Simulation summary

TlGa7Al24N32 (Cm) by r2SCANh => average volume per atom 10.7 Å^3/atom
Ba2ZrF8 (Pnma, No. 62) by r2SCAN => average volume per atom 14.7 Å^3/atom
LaBiOS2 (P4/nmm, No. 129) by r2SCAN+rVV10 => average volume per atom 22.7 Å^3/atom
K5CuSb2 (R-3m, No. 166) by r2SCAN => average volume per atom 35.7 Å^3/atom
pyrargyrite (Ag3SbS3) by r2SCAN => average volume per atom 22.8 Å^3/atom; vs measured: volume 21.94 Å³/atom (diffraction)
Mo2Co (I4/mcm) by r2SCAN => average volume per atom 13.9 Å^3/atom
Ag2Al2Se3S (C2, No. 5) by r2SCAN => average volume per atom 23.6 Å^3/atom
PbZr15O32 (P1, No. 1) by PBE0 => average volume per atom 11.8 Å^3/atom